First-principles data

Crystal & Space group & Case & expt. & Theory & Remark & Volume [Å³/atom] \\
\hline
ZrMo2ReS8 (zirconium molybdenum rhenium sulfide) & P3m1, #156 & under biaxial strain of -2.4% in the (0001) plane & - & GFN1-xTB (tight binding) & doubtful: it relaxed to a cell whose proportions differ from the given one's by over 8% & 17.7 \\
MoSbBr & P-6m2, #187 & at 1 gigapascals & - & PBE+D3(BJ) & - & 21.2 \\
PbGe4 (lead germanide) & I-4m2, #119 & - & - & optB88-vdW & - & 28.2 \\
TiVO4 & Pmn21 & - & - & PET-OMat-S (machine-learned potential) & - & 10.5 \\
TiNbGe4 (titanium niobium germanide) & F222, #22 & at 5 gigapascals & - & PET-OMAD-S (machine-learned potential) & - & 15.1 \\
WFeCo2P2 (tungsten iron cobalt phosphide) & Pmc2_1, #26 & - & - & MACE-MPA-0 (machine-learned potential) & - & 11.3 \\
Ba2TiSnO6 (barium titanium tin oxide) & P4/mmm, #123 & under biaxial strain of +0.5% in the (001) plane & - & PBE & - & 14.0 \\
NiAs-type CrSb & P63/mmc & spins ferromagnetic & CrSb (P63/mmc): volume 19.88 Å³/atom (diffraction) & PBE & - & 20.4 \\
MgAg2SiS4 & I-4, #82 & - & - & MACE-MPA-0 (machine-learned potential) & - & 22.2 \\
LiHNb2O6 & R3, #146 & at 3 gigapascals & - & WC & - & 9.5 \\
Cd3ZnTe4 (cadmium zinc telluride) & Cm, #8 & under biaxial strain of +1.5% in the (001) plane & - & r2SCAN & - & 34.0 \\
Nb4N2O & P-6m2 & - & - & PBEsol & - & 12.4 \\